First-principles data

cubic diamond (carbon) by GGA-PBE → Poisson's ratio (Hill average) 0.071, Vickers hardness (empirical estimate) 78.46 GPa, longitudinal speed of sound in a polycrystal 17.93 km/s, transverse speed of sound in a polycrystal 12.18 km/s, elastic Debye temperature 2214 K; vs measured: Poisson's ratio = 0.07 (diamond, indenter), Vickers hardness = 10000 kgf/mm² (diamond, CVD diamond), longitudinal speed of sound = 18000 m/s (diamond, average value), transverse speed of sound = 12300 m/s (diamond), Debye temperature = 1860 K (diamond, approximate)
NaCl-type yttrium arsenide by BLYP → Poisson's ratio (Hill average) 0.217, longitudinal speed of sound in a polycrystal 5.086 km/s, transverse speed of sound in a polycrystal 3.058 km/s, elastic Debye temperature 340.4 K
ordered Ge0.125Si0.875 (space group P-43m) by GGA-PBEsol → Poisson's ratio (Hill average) 0.228, Vickers hardness (empirical estimate) 9.100 GPa, longitudinal speed of sound in a polycrystal 7.892 km/s, transverse speed of sound in a polycrystal 4.685 km/s, elastic Debye temperature 565.7 K
BaAl2 (space group Fd-3m), lattice parameters set to CaAl2 values by PBEsol+D3(BJ) → Poisson's ratio (Hill average) 0.248, longitudinal speed of sound in a polycrystal 5.691 km/s, transverse speed of sound in a polycrystal 3.296 km/s, elastic Debye temperature 401.1 K
ordered Mg0.75Hg0.25 (space group Pm-3m), lattice parameters set to Mg3In values by GGA-PBE → Poisson's ratio (Hill average) 0.296, longitudinal speed of sound in a polycrystal 3.239 km/s, transverse speed of sound in a polycrystal 1.742 km/s, elastic Debye temperature 203.7 K
ScNiP (space group F-43m) by LDA → Poisson's ratio (Hill average) 0.272, longitudinal speed of sound in a polycrystal 7.376 km/s, transverse speed of sound in a polycrystal 4.126 km/s, elastic Debye temperature 562.7 K
TlBr (space group Fm-3m), on the lattice of TlI by GGA-PBEsol → Poisson's ratio (Hill average) 0.249, longitudinal speed of sound in a polycrystal 1.689 km/s, transverse speed of sound in a polycrystal 0.976 km/s, elastic Debye temperature 93.79 K; vs measured: unstrained TlBr (CsCl type, Pm-3m): Poisson's ratio = 0.323 (single crystal, 298 K, Hill average of single-crystal constants, ultrasonic pulse), longitudinal speed of sound = 2.139 km/s (single crystal, 300 K, Hill average of single-crystal constants, ultrasonic pulse), transverse speed of sound = 1.096 km/s (single crystal, 298 K, Hill average of single-crystal constants, ultrasonic pulse); unstrained TlBr (Pm-3m): Debye temperature = 114 K (from elastic constants)
MgO (space group Fm-3m) by LDA → Poisson's ratio (Hill average) 0.190, longitudinal speed of sound in a polycrystal 9.819 km/s, transverse speed of sound in a polycrystal 6.075 km/s, elastic Debye temperature 958.5 K; vs measured: Poisson's ratio = 0.185 (rock salt, 300 K, Hill average of single-crystal constants, ultrasonic pulse), longitudinal speed of sound = 9.67 km/s (rock salt, 300 K, Hill average of single-crystal constants, ultrasonic pulse), transverse speed of sound = 6.041 km/s, Debye temperature = 946 K (calorimetric, low-temperature limit)
ordered Sn0.25Si0.75C (space group P-43m) by GFN1-xTB (tight binding) → Poisson's ratio (Hill average) 0.248, Vickers hardness (empirical estimate) 17.54 GPa, longitudinal speed of sound in a polycrystal 8.818 km/s, transverse speed of sound in a polycrystal 5.107 km/s, elastic Debye temperature 743.4 K
FeSi-type ruthenium monosilicide (space group P2_13) by GGA-PBEsol → Poisson's ratio (Hill average) 0.292, longitudinal speed of sound in a polycrystal 6.758 km/s, transverse speed of sound in a polycrystal 3.660 km/s, elastic Debye temperature 518.5 K
rock-salt SnSe (space group Fm-3m) by r2SCAN+SOC → Poisson's ratio (Hill average) 0.251, longitudinal speed of sound in a polycrystal 3.989 km/s, transverse speed of sound in a polycrystal 2.301 km/s, elastic Debye temperature 253.0 K; vs measured: SnSe (Pnma): Poisson's ratio = 0.37 (ultrasonic pulse echo), longitudinal speed of sound = 2730 m/s (ultrasonic pulse echo), transverse speed of sound = 1250 m/s, or 1.25 km/s (ultrasonic pulse echo), Debye temperature = 189 K (polycrystal, calorimetric, T^3 term of the low-temperature heat capacity)
rock-salt titanium monocarbide (space group Fm-3m) by GGA-PBE → Poisson's ratio (Hill average) 0.214, longitudinal speed of sound in a polycrystal 10.05 km/s, transverse speed of sound in a polycrystal 6.063 km/s, elastic Debye temperature 920.6 K, mean Fermi velocity 5.690 10⁵ m/s; vs measured: Poisson's ratio = 0.19 (face centered cubic), longitudinal speed of sound = 10.03 km/s (298 K), transverse speed of sound = 6.1 km/s (ceramic, 96% dense, pulse-echo ultrasonic), Debye temperature = 916 K (single crystal)
rock-salt KBr (space group Fm-3m) by GGA-PBE → Poisson's ratio (Hill average) 0.262, longitudinal speed of sound in a polycrystal 2.993 km/s, transverse speed of sound in a polycrystal 1.700 km/s, elastic Debye temperature 167.8 K; vs measured: Poisson's ratio = 0.3 (rocksalt), longitudinal speed of sound = 3.075 km/s (isotropic speed), transverse speed of sound = 1.685 km/s (NaCl structure, polycrystal, derived from elastic constants and density, VRH average), Debye temperature = 174 K (near absolute zero)
cubic sodium selenoantimonate by GGA-PBEsol → Poisson's ratio (Hill average) 0.386, longitudinal speed of sound in a polycrystal 2.679 km/s, transverse speed of sound in a polycrystal 1.154 km/s, elastic Debye temperature 132.2 K
cubic spinel cadmium indate, lattice parameters set to ZnIn2O4 values by GGA-PBE → Poisson's ratio (Hill average) 0.414, longitudinal speed of sound in a polycrystal 5.705 km/s, transverse speed of sound in a polycrystal 2.184 km/s, elastic Debye temperature 311.7 K
Sc3SnC (space group Pm-3m) by WC → Poisson's ratio (Hill average) 0.184, longitudinal speed of sound in a polycrystal 6.781 km/s, transverse speed of sound in a polycrystal 4.218 km/s, elastic Debye temperature 527.7 K
cubic gallium(III) nitride by LDA → Poisson's ratio (Hill average) 0.266, Vickers hardness (empirical estimate) 16.61 GPa, longitudinal speed of sound in a polycrystal 7.465 km/s, transverse speed of sound in a polycrystal 4.214 km/s, elastic Debye temperature 623.2 K; vs measured: Knoop hardness = 1830 kgf/mm² (zincblende); GaN (P63mc): Poisson's ratio = 0.183 (298 K), longitudinal speed of sound = 7.799 km/s (single crystal, average of measured single-crystal elastic constants), transverse speed of sound = 4.444 km/s (single crystal, average of measured single-crystal elastic constants), Debye temperature = 600 K (298 K)
L12 Pt3Pb (space group Pm-3m) by GGA-PBEsol → Poisson's ratio (Hill average) 0.383, longitudinal speed of sound in a polycrystal 3.757 km/s, transverse speed of sound in a polycrystal 1.639 km/s, elastic Debye temperature 215.0 K
zinc-blende GaAs (space group F-43m) by GGA-PBEsol → Poisson's ratio (Hill average) 0.242, Vickers hardness (empirical estimate) 6.522 GPa, longitudinal speed of sound in a polycrystal 4.899 km/s, transverse speed of sound in a polycrystal 2.857 km/s, elastic Debye temperature 333.2 K; vs measured: Poisson's ratio = 0.29 (sphalerite), microindentation hardness = 721 kgf/mm², longitudinal speed of sound = 5.2 km/s (cubic), transverse speed of sound = 3.35 km/s (single crystal, 300 K, piezoelectrically active shear mode), Debye temperature = 345 K (cubic, 300 K)
CaMgGe (space group F-43m) by LDA → Poisson's ratio (Hill average) 0.220, longitudinal speed of sound in a polycrystal 5.433 km/s, transverse speed of sound in a polycrystal 3.254 km/s, elastic Debye temperature 371.0 K
cubic perovskite cesium calcium chloride (space group Pm-3m) by GGA-PBE → Poisson's ratio (Hill average) 0.265, longitudinal speed of sound in a polycrystal 3.841 km/s, transverse speed of sound in a polycrystal 2.174 km/s, elastic Debye temperature 225.3 K
zinc-blende cuprous chloride (space group F-43m) by rev-vdW-DF2 → Poisson's ratio (Hill average) 0.444, longitudinal speed of sound in a polycrystal 3.898 km/s, transverse speed of sound in a polycrystal 1.242 km/s, elastic Debye temperature 156.2 K; vs measured: Poisson's ratio = 0.396 (zincblende, Hill average from single-crystal stiffnesses, ultrasonic pulse), longitudinal speed of sound = 3.512 km/s (zincblende, Hill average from single-crystal stiffnesses, ultrasonic pulse), transverse speed of sound = 1.456 km/s (zincblende, Hill average from single-crystal stiffnesses, ultrasonic pulse), Debye temperature = 240 K (sphalerite, 300 K)
BiTiO3 (space group Pm-3m) by GGA-PBEsol → Poisson's ratio (Hill average) 0.380, longitudinal speed of sound in a polycrystal 5.582 km/s, transverse speed of sound in a polycrystal 2.455 km/s, elastic Debye temperature 359.8 K
ZnCd3Se4 (space group P-43m) by GGA-PBEsol → Poisson's ratio (Hill average) 0.353, longitudinal speed of sound in a polycrystal 3.771 km/s, transverse speed of sound in a polycrystal 1.797 km/s, elastic Debye temperature 201.5 K
zirconium monocarbide (space group Fm-3m), lattice parameters set to TaC values by r2SCAN+rVV10 → Poisson's ratio (Hill average) 0.261, longitudinal speed of sound in a polycrystal 9.771 km/s, transverse speed of sound in a polycrystal 5.561 km/s, elastic Debye temperature 824.8 K; vs measured: unstrained ZrC (NaCl type, Fm-3m): Debye temperature = 617 K (298 K, diffraction, X-ray Debye-Waller factors); unstrained ZrC (face-centred cubic, Fm-3m): Poisson's ratio = 0.2
TiSiO4 (space group F-43m) by AM05 → Poisson's ratio (Hill average) 0.396, longitudinal speed of sound in a polycrystal 8.936 km/s, transverse speed of sound in a polycrystal 3.703 km/s, elastic Debye temperature 453.9 K
Al2Co (space group P4/mmm) by EAM (force field) → Poisson's ratio (Hill average) 0.357, longitudinal speed of sound in a polycrystal 6.104 km/s, transverse speed of sound in a polycrystal 2.879 km/s, elastic Debye temperature 375.8 K
STO (space group Pm-3m), lattice parameters set to SrNbO3 values by GGA-PBE → Poisson's ratio (Hill average) 0.201, longitudinal speed of sound in a polycrystal 6.989 km/s, transverse speed of sound in a polycrystal 4.275 km/s, elastic Debye temperature 591.6 K; vs measured: SrTiO3 (perovskite, Pm-3m): transverse speed of sound = 4.77 km/s (isotropic aggregate); unstrained SrTiO3 (Pm-3m): Poisson's ratio = 0.23, Debye temperature = 490 K; unstrained SrTiO3 (perovskite, Pm-3m): longitudinal speed of sound = 8.029 km/s (298 K, Hill average of single-crystal elastic constants, ultrasonic pulse)
B2 IrAl (space group Pm-3m) by r²SCAN → Poisson's ratio (Hill average) 0.309, longitudinal speed of sound in a polycrystal 5.449 km/s, transverse speed of sound in a polycrystal 2.866 km/s, elastic Debye temperature 401.6 K
Au3Sn (space group Pm-3m) by GGA-PBEsol → Poisson's ratio (Hill average) 0.478, longitudinal speed of sound in a polycrystal 2.920 km/s
β′-AgZn by GGA-PBEsol → Poisson's ratio (Hill average) 0.388
L12 YIn3 by GGA-PBEsol → Poisson's ratio (Hill average) 0.291, longitudinal speed of sound in a polycrystal 3.696 km/s, transverse speed of sound in a polycrystal 2.005 km/s, elastic Debye temperature 231.5 K